DFT results

Formula & Space group & Case & Functional & Computed lowest direct band-gap energy E$_{dir}$ [eV] & measured \\
\hline
tetragonal Cs$_2$SnCdI$_6$ & P4/m & on the lattice of Cs2SnGeI6 & PBE+D3 & 1.484 & - \\
rhombohedral AgCu$_3$OS & R3m & - & PBE & 1.074 & - \\
monoclinic ZnGa$_6$SiN$_8$ & Pm & at 3 GPa & PBE0@PBE & 3.947 & - \\
orthorhombic MgCaO$_2$ & Ama2 & - & PBE & 3.082 & - \\
orthorhombic PHF$_2$ & P2$_1$2$_1$2$_1$ & -2.25% biaxial strain in the (001) plane & HSE06@PBE & 4.056 & - \\
HfSSe & P3m1 & - & GW (G₀W₀@LDA) & 2.244 & - \\
trigonal HfSi$_4$C$_5$ & P3m1 & - & PBE & 1.351 & - \\
cubic NaLiSe & F$\bar{4}$3m & -0.75% biaxial strain in the (001) plane & GW (G₀W₀@PBE) & 4.115 & - \\
SiGe & P3m1 & +1.5% uniaxial strain along [0001] & SCAN & 0.798 & - \\
Cs2PbF6 & Fm-3m & on the lattice of Cs2GeF6 & PBE+D3(BJ) & 3.721 & - \\
rhombohedral SnGe$_4$S$_2$Se$_3$ & R3m & - & r2SCAN+rVV10 & 0.415 & - \\
GaAlO3 & R-3 & +1.6% biaxial strain in the (0001) plane & PBE & 3.532 & GaAlO3 (alloy, R-3c): band gap 6.45 eV (film, XPS energy-loss onset) \\
tetragonal Pb$_2$HfSnO$_6$ & P4/mmm & at 2.5 GPa & PBEsol & 2.450 & - \\
hexagonal Sc$_2$ZrN$_2$S$_2$ & P$\bar{6}$m2 & - & HSEsol & 1.845 & - \\
1T-HfSe$_2$ & P$\bar{3}$m1 & +1.6% uniaxial strain along [11-20], other dimensions held & HSE06@PBE & 2.227 & unstrained HfSe2 (1T, P-3m1): smallest direct gap 2.02 eV (reflectivity) \\
monoclinic Cd$_3$S$_2$Se & Cm & -1.5% biaxial strain in the (100) plane & HSE06@PBE & 1.755 & - \\
Zr3GeO8 & Amm2 & - & PBEsol & 2.691 & - \\
monoclinic Ga$_4$TeSe$_2$S & Cm & -1.2% biaxial strain in the (001) plane & HSE06@PBE & 1.270 & - \\
tetragonal PbTiO$_3$ & P4mm & +0.8% uniaxial strain along [110] & GW (G₀W₀@LDA) & 3.613 & - \\
orthorhombic GeSi$_3$O$_8$ & Cmmm & - & GW (G₀W₀@PBEsol) & 6.465 & - \\
rhombohedral InAlO$_3$ & R32 & +0.5% biaxial strain in the (0001) plane & HSE06@PBE & 4.442 & - \\
KCdI3 & Pm-3m & - & r2SCAN+rVV10 & 0.664 & - \\
AlBNAs & P-6m2 & -0.5% biaxial strain in the (0001) plane & HSE06@PBE & 1.281 & - \\
Zr3SiO8 & R-3m & - & HSE06 & 5.042 & - \\